Simulation summary

C14 TbMg2 by r²SCAN => V/N 26 Å3/atom; vs lab value: volume = 26.26 Å³/atom (diffraction)
Rb5Tl3O (space group Cmcm) by r2SCAN shifted to the HSE06 gap with spin–orbit coupling => theoretical E_onset − E_g 0.26 eV, direct absorption onset at α = 10 μm⁻¹ 0.94 eV, α_direct at λ = 589 nm 53 per μm, ideal solar cell efficiency η (thickness L = 0.5 μm, direct absorption) 7.8 %